Calculated properties

formula	symmetry	system	theory	remark	result	observed
MgCdZn6Se8	P-4m2	neutral V_Zn (site 1 of 2), 32-atom supercell, referenced to the pure elements	vdW-DF2	doubtful: it includes the strain energy of another functional's geometry	ΔE_f 2.94 eV	-
K4AgCl5	I4	(100) surface, 9.5 Å film	r2SCAN	-	ionization potential 5.31 eV	-
TaW7	P-4m2	Ti_Ta, 1/4 substitution	r2SCAN+SOC	-	mean density of states in a window of roughly ±0.4 eV centred on E_F 0.505 states/eV per atom	-
Ge4Si11C	Pm	neutral Si vacancy (site 6 of 11), 32-atom cell, from the pure elements	PBEsol	-	ΔE_f 1.51 eV	-
Ba2MgAg3Sn4	C222	-	OFR2	-	mean density of states in a window of roughly ±0.4 eV centred on E_F 0.426 states/eV per atom	-
Mg2YGa4	C2/c	-	PBEsol	-	elastic-constant Debye temperature T_D 292.1 K	-
GeS	P63mc	sheet, 2 layers	HISS	doubtful	E_vac − E_CBM 5.13 eV	GeS (Pnma): electron affinity = 4.11 eV (photoemission ionisation energy minus band gap)
Sr2SnGe2	P4/mbm	neutral Sn_Ge, 30-atom simulation cell	HSE06	-	mean density of states in a window of roughly ±0.4 eV centred on E_F 0.359 states/eV per atom	-
Nb5AlSn2 (101) surface	I4/mcm	slab thickness = 6.9 Å	r2SCAN	-	γ_surf 2.01 J m-2	-
KNaGdTaO5 (100) surface	P4/nmm	slab thickness = 8.5 Å	HISS	-	E_vac − E_CBM 0.87 eV	-
K4Ag2SbBi	Amm2	neutral V_Sb, 32-atom simulation cell	HSE06	-	largest local magnetic moment (spin contribution) 0.042 μB	-
CoAl5	P-3m1	Pb_Al (site 2 of 3), 1/20 substitution	rVV10	-	mean density of states in a window of roughly ±0.4 eV centred on E_F 0.544 states/eV per atom; spin polarisation of the electronic states near the Fermi level -15.38 %; net spin magnetic moment per cell 2.124 μB; largest local magnetic moment (spin contribution) 0.628 μB	-
Ti8GaC4	I4/m	-	r2SCAN	-	cell length a 10.55 Å; c 3.111 Å	-
PtPdTe2Se2	P21/c	-	r2SCAN	-	average volume per atom 22.2 A^3/atom	-
SbSeCl	-	Br substituting for Cl in a sheet, 1 in 12	MS1	doubtful: it includes the strain energy of another functional's geometry	energy of substitution 0.21 eV	-
Ti3MoAl2 (10-10) surface	P-3m1	slab thickness = 15.4 Å	r2SCAN	-	average nearest-neighbor distance 2.676 Å; slab thickness d between the centres of the outermost atoms 14.11 Å; minimum nearest-neighbour distance 2.624 Å	-
Mg2Si	P4/nmm	(100) surface, 4.1 Å film	r2SCAN	-	γ_surf 0.69 J m-2	-
Ta2P	I4/mcm	-	SCAN+rVV10	-	computed band gap 0.00 eV	-
AgAlSe2	P42/m	(101) surface, 12.9 Å film	HSE06	-	γ_surf 0.32 J m-2	-
SrMg2V2O8	R3m	-	HSE06	-	average volume per atom 12.5 A^3/atom	-
Sr5Zn6	Cmmm	-	HSE06	-	mean density of states in a window of roughly ±0.4 eV centred on E_F 0.710 states/eV per atom	-
MgMnF4 (001) surface	C2/c	slab thickness = 7.3 Å	r2SCAN+rVV10	-	largest local magnetic moment (spin contribution) 4.322 μB	-
BaHfP2	C2/m	-	r2SCAN+rVV10	-	mean density of states in a window of roughly ±0.4 eV centred on E_F 0.157 states/eV per atom	-
Ti5GeSb2	I4/mcm	-	PET-OMat-S (machine-learned potential)	-	elastic tensor component C44 43.71 GPa; Voigt-Reuss-Hill Poisson ratio ν_VRH 0.288; longitudinal sound velocity v_l (polycrystalline) 5.422 km/s; shear sound speed (polycrystalline) 2.958 km/s; elastic-constant Debye temperature T_D 376.7 K	-